DFT results

Compound, Symmetry, System, experimental value, Theory, Remark, Result
IrPt9Mg2, P4/mmm, -, -, r2SCAN, doubtful, magnetization M 0.16 μB/atom
BiBa2Li2Sb, Imma, under biaxial strain of -1% in the (001) plane, -, GW (G0W0 from r2SCAN), -, theoretical smallest direct gap 0.757 eV
VW3N5, Cm, -, -, MACE-MPA-0 (machine-learned potential), doubtful: it relaxed to a cell whose proportions differ from the given one's by over 8%, cell volume per atom 10.8 A^3/atom
SnBiTe3, R-3, -, -, r2SCAN+D3(BJ), -, formation energy from the elements -0.21 eV atom⁻¹
Sn2Co4CuMn, P4/mmm, under biaxial strain of +0.75% in the (001) plane, -, PBEsol, -, cell parameter a 3.946 angstrom; cell length c 13.12 angstrom; ρ 9.621 g cm⁻³; mean NN distance 2.552 angstrom; shortest bond length from Sn to its first coordination sphere 2.552 angstrom; largest Sn–ligand distance in the first coordination shell 2.790 angstrom
AlZnBa2, Imm2, "-2.25% (100) biaxial strain, out-of-plane dimension fixed", -, N12, -, mean biaxial stress (tension positive) -1.945 GPa
Pd3CoTi8, P4/mmm, under biaxial strain of +1% in the (110) plane, -, r2SCAN, -, N(E) within ~0.4 eV of EF 0.701 states/eV per atom; spin polarization near EF 2.58 %; largest single-site spin moment (m_max) 1.208 μB
ordered Ga0.5Al0.5P0.75Sb0.25, Cm, -, -, PBEsol, -, bulk modulus 75 GPa
AlNiGe, F-43m, -, -, HSEsol, -, cell volume per atom 14.2 A^3/atom
NbV5, P-3m1, +1% uniaxial strain along [0001], -, LDA+SOC, -, theoretical bandgap energy 0.00 eV
D019 Fe3Ga, P63/mmc, +2% uniaxial strain along [0001], -, PBEsol, -, total energy per atom referenced to zero strain 3.595 meV atom⁻¹; uniaxial normal stress (compression negative) 5.572 GPa
ZrTe3Se, Ama2, -, -, HSE06, -, ΘD (elastic) 216.2 K
AlFeSrSe4, P4/nbm, -, -, HSE06, -, magnetization M 0.71 μB/atom
PtMo2W, Amm2, -, -, HSE03, -, theoretical bandgap energy 0.00 eV
OsRb3O4, I4/mmm, -, -, SCAN+rVV10, "doubtful: the average over energy may be far from the value at the Fermi level itself, and can even change the other way", N(E) within ~0.2 eV of EF 0.662 states/eV per atom
Au2PdIn, I4/mmm, -, -, HSE06, -, theoretical bandgap energy 0.00 eV
Zr2Ti5C3N4, R3m, -1.2% biaxial strain in the (0001) plane, -, TASK, -, N(E) within ~0.4 eV of EF 0.284 states/eV per atom
BT2, C2/m, 8 GPa, BaTi2O5 (C2/m) at ambient pressure: volume = 12.68 Å³/atom (diffraction), r2SCAN, -, cell volume per atom 12.1 A^3/atom
C18H8N4O2, C2/m, 1.5 GPa, "C18H8N4O2 (C2/m) at ambient pressure: volume = 10.04 Å³/atom (296 K, diffraction)", HSE06+D3, -, cell volume per atom 9.1 A^3/atom
antifluorite magnesium methanide, -, uniaxial strain ε = -1% along [111], -, HSE06, -, theoretical bandgap energy 1.39 eV
tungsten(IV) sulfide, P-6m2, 1.5 GPa, -, HSE06+D3, -, conduction-band effective mass 0.55 mₑ
Nb4Ge4BiSb3, I4mm, -, -, PET-OMat-S (machine-learned potential), -, bulk modulus 116 GPa
BaSeCl, Immm, -, -, HLE16, -, mean electronic dielectric constant ε∞ 3.068; static refractive index n(0) averaged over directions 1.752
Cu2BiAlSe4, I-42m, -, -, PBE0, -, onset of the high-absorption region (α ≥ 10/μm) 2.909 eV; reflectivity at 589 nm 26.06 %; real refractive index (589 nm) 3.086; extinction coefficient at 589 nm 0.002; real refractive index (193 nm) 2.554; extinction coefficient at 193 nm 1.982
C6Cl6, P21/c, +1% biaxial strain in the (100) plane, -, r2SCAN+D3(BJ)-ATM, -, cell volume per atom 18.7 A^3/atom
Ag2Ca, P6/mmm, -, -, PBEsol+D3(BJ), doubtful: it relaxed to a cell whose proportions differ from the given one's by over 8%, elastic stiffness constant C13 36.35 GPa; elastic stiffness constant C33 59.17 GPa; elastic stiffness constant C44 24.22 GPa; ν_VRH 0.318; isotropic aggregate VP 3.730 km/s; vt (polycrystal) 1.926 km/s
TiIn2KCl6, R3, uniaxial strain ε = -3% along [1-100], -, HSE06, -, magnetization M 0.10 μB/atom
SrPd2SnP, I4mm, -1.2% biaxial strain in the (001) plane, -, MACE-MPA-0 (machine-learned potential), -, cell volume per atom 21.0 A^3/atom
PtRu2Sc3, P4/mmm, -, -, r2SCAN, -, cell volume per atom 16.8 A^3/atom
CuNiSr2, P6_3/mmc, -, -, WC, -, cell volume per atom 28.0 A^3/atom
Ru3Hf2N5, I4/mmm, -, -, LDA, doubtful: the result may have an error that comes from the set-up or the analysis, largest single-site spin moment (m_max) 0.654 μB
Ga2ZnCuRh4, I4mm, -, -, SOGGA, -, theoretical bandgap energy 0.00 eV